DFT results

1. neodymium lead antimonide NdPb5Sb4 (space group R-3m): r2SCAN+rVV10 (remark: 4f moments left out) net magnetization 0.0 μB/atom
2. BiIrSe (space group Pmn21): r²SCAN shear modulus 65 GPa, E 166 GPa
3. sodium aluminum titanium oxide Na2Al3Ti2O9 (space group Cm): r²SCAN largest atom-resolved magnetic moment 0.32 μ_B, μ_0M 0.00 T, ferromagnetic stabilization energy relative to the lowest competing magnetic order -5 meV per magnetic atom
4. ThOBr2 (space group P63/mmc): rev-vdW-DF2 calculated E_g 2.9 eV
5. cerium titanium boride CeTi2B6 (space group P6/mmm): PBE net magnetization 0.0 μB/atom
6. cesium palladium fluoride CsPdF5 (space group P1), spin-unpolarized: r2SCAN+rVV10 compression modulus 25 GPa
7. silver tantalum oxide AgTaO3 (space group I4/mcm): r²SCAN net magnetization 0.0 μB/atom
8. FeGe2SbO8 (space group Pm): HSE06 decrease in HSE06 E_g on switching to the FM configuration 0.72 eV, E_g (HSE06, FM) 2.16 eV
9. Fe-Co-Pt-Al compound FeCo3PtAl3 (space group R-3m): r²SCAN heat of formation -0.6 eV/atom
10. lanthanum chromium oxide LaCrO4 (space group P21/c): a test of r2SCAN's magnetic order (no splitting calculated) HSE06-calculated average altermagnetic (AM) splitting of opposite-spin bands 0.000 eV
11. behierite (TaBO4): r²SCAN density 8.00 g/cm3, E_hull (compound itself excluded from the hull) -68 meV atom⁻¹, E_coh per atom 7.18 eV/atom; vs experiment: density 7.86 g/cm³ (behierite)
12. rubidium copper telluride RbCuTe (space group P63/mmc): r2SCAN+rVV10 cell volume per atom 30 Å3/atom
13. nickel scandium telluride Ni2Sc9Te8 (space group P-3m1): r²SCAN largest atom-resolved magnetic moment 0.27 μ_B, μ_0M 0.01 T, unsigned degree of spin polarisation at E_F 16 %, ferromagnetic stabilization energy relative to the lowest competing magnetic order 0.0 meV per magnetic atom
14. lithium cobalt sulfide LiCoS2 (space group P-3m1): PBE heat of formation -0.8 eV/atom
15. radium hafnium oxide Ra2HfO4 (space group I4/mmm): HSE06 calculated min. direct gap 4.96 eV
16. olivine-type Mn2SiSe4: a study of an altermagnet's splitting in HSE06 (with r2SCAN+rVV10's k-mesh correction) (remark: from a coarse k-mesh) HSE06-calculated average altermagnetic (AM) splitting of opposite-spin bands 0.020 eV
17. BaSeO4 (space group Cmcm): HSE06 calculated E_g 6.1 eV
18. YThW2N6 (space group R32): r²SCAN heat of formation -1.2 eV/atom
19. MnSiO3 (space group R-3): r2SCAN+U largest atom-resolved magnetic moment 4.12 μ_B, μ_0M 0.00 T, ferromagnetic stabilization energy relative to the lowest competing magnetic order -70 meV per magnetic atom
20. manganese iron tantalum oxide Mn2FeTaO6 (space group R3): r2SCAN, at 0 K, by one route P_s 87.2 μC/cm2
21. gamma-P3N5: HSE06 calculated E_g 3.8 eV; vs experiment: P3N5 (amorphous): optical gap 5.1 eV (film, approximate value)
22. BiVO4 (space group R3): PBE density 3.53 g/cm3, E_hull (compound itself excluded from the hull) 132 meV atom⁻¹, E_coh per atom 5.25 eV/atom; vs experiment: BiVO4 (pucherite, Pbcn): density 6.69 g/cm³
23. Ba-Mg-Sn compound BaMgSn (space group P4/nmm): r2SCAN+rVV10 net magnetization 0.0 μB/atom
24. lithium aluminum oxide LiAlO2 (space group I-42d): PBEsol, Reuss's bound at 300 K Reuss-averaged bulk modulus at 300 K (PBEsol) 90 GPa
25. K-Hg-Bi compound K3Hg2Bi3 (space group Cmcm): LDA density 7.40 g/cm3, total DOS at the Fermi energy 0.043 per eV per atom
26. L21 FeCo2Ge, transition: Curie: r2SCAN linear response mean-field Curie temperature from linear-response theory 2050 K, Curie-Weiss temperature from linear response 1634 K, spin-wave bandwidth (linear response) 904 meV, spin-wave stiffness D from linear response 452 meV Å²
27. cobalt tantalum oxide CoTa2O6 (space group C2/c): r2SCAN+U calculated min. direct gap 3.37 eV; vs experiment: CoTa2O6 (P42/mnm): optical gap 3.22 eV (taking the gap as direct, at an unstated temperature, by diffuse reflectance, on a powder)
28. Cs2CdCrCl6 (space group I4/mmm): r2SCAN+U+rVV10 cell volume per atom 27 Å3/atom
29. BaTbCuO5B (space group P4bm): r²SCAN heat of formation -2.8 eV/atom
30. praseodymium iron silicide PrFe2Si2 (space group I4/mmm), spin-unpolarized: r²SCAN compression modulus 125 GPa
31. Li-Tc-Ir-Pd compound Li3Tc3Ir4Pd2 (space group P-6m2): r²SCAN compression modulus 173 GPa
32. potassium copper molybdenum sulfide KCuMoS4 (space group I-4): r2SCAN+rVV10 density 3.25 g/cm3, E_hull (compound itself excluded from the hull) 31 meV atom⁻¹, E_coh per atom 4.16 eV/atom